Simulation summary

[r2SCAN] MnP-type NiSi: orientation-averaged linear expansion coefficient α(300 K) = 9.6 ppm/K, coefficient of thermal expansion at room temperature in the full quasiharmonic approximation = 10.0 ppm/K, electronic contribution to the thermal expansion coefficient = 0.1 ppm/K, average Gruneisen parameter at room temperature = 1.66, thermal pressure coefficient γV at room temperature = 5.0 MPa/K, zero-point volume expansion = 0.63 % of volume; vs experiment: NiSi (Pnma): linear thermal expansion coefficient 12 10⁻⁶/K (approximate average for polycrystalline thin film)
[r2SCAN] luzonite-type Ga3AlAs4: orientation-averaged linear expansion coefficient α(300 K) = 6.0 ppm/K, mean αL (300–1000 K) = 6.6 ppm/K, coefficient of thermal expansion at room temperature in the full quasiharmonic approximation = 6.2 ppm/K, average Gruneisen parameter at room temperature = 0.78, thermal pressure coefficient γV at room temperature = 1.3 MPa/K, zero-point volume expansion = 0.39 % of volume
[r2SCAN] fergusonite GdNbO4: orientation-averaged linear expansion coefficient α(300 K) = 10.9 ppm/K, average Gruneisen parameter at room temperature = 1.75, thermal pressure coefficient γV at room temperature = 4.4 MPa/K, zero-point volume expansion = 0.65 % of volume, equilibrium volume at room temperature = 12.86 Å^3/atom, crystal density (300 K) = 6.76 g/cm^3
[r2SCAN] AlB2-type MnB2 (No. 191): orientation-averaged linear expansion coefficient α(300 K) = 8.2 ppm/K, mean αL (300–1000 K) = 10.3 ppm/K, coefficient of thermal expansion at room temperature in the full quasiharmonic approximation = 8.5 ppm/K, average Gruneisen parameter at room temperature = 1.29, thermal pressure coefficient γV at room temperature = 4.4 MPa/K, zero-point volume expansion = 1.05 % of volume; vs experiment: linear thermal expansion coefficient 14.6 10⁻⁶/K (along c, 300 K, high-temperature X-ray powder diffraction)
[r2SCAN] MgGe2O5 (No. 2): orientation-averaged linear expansion coefficient α(300 K) = 7.9 ppm/K, mean αL (300–1000 K) = 9.7 ppm/K, coefficient of thermal expansion at room temperature in the full quasiharmonic approximation = 8.4 ppm/K, average Gruneisen parameter at room temperature = 1.14, thermal pressure coefficient γV at room temperature = 3.3 MPa/K, zero-point volume expansion = 0.88 % of volume
[r2SCAN] tetragonal Mo5Si3 (No. 140): orientation-averaged linear expansion coefficient α(300 K) = 6.6 ppm/K, mean αL (300–1000 K) = 7.3 ppm/K, coefficient of thermal expansion at room temperature in the full quasiharmonic approximation = 6.9 ppm/K, electronic contribution to the thermal expansion coefficient = 0.1 ppm/K, average Gruneisen parameter at room temperature = 1.92, thermal pressure coefficient γV at room temperature = 5.0 MPa/K; vs experiment: linear thermal expansion coefficient 6.7 10⁻⁶/K
[r2SCAN] Zr3Al4C6 (R-3m): orientation-averaged linear expansion coefficient α(300 K) = 5.9 ppm/K, mean αL (300–1000 K) = 7.4 ppm/K, coefficient of thermal expansion at room temperature in the full quasiharmonic approximation = 6.0 ppm/K, average Gruneisen parameter at room temperature = 1.42, thermal pressure coefficient γV at room temperature = 3.4 MPa/K, zero-point volume expansion = 0.72 % of volume
[r2SCAN] φ-Mn3Al10: orientation-averaged linear expansion coefficient α(300 K) = 13.7 ppm/K, mean αL (300–1000 K) = 15.0 ppm/K, coefficient of thermal expansion at room temperature in the full quasiharmonic approximation = 14.7 ppm/K, electronic contribution to the thermal expansion coefficient = 0.1 ppm/K, average Gruneisen parameter at room temperature = 1.62, thermal pressure coefficient γV at room temperature = 4.0 MPa/K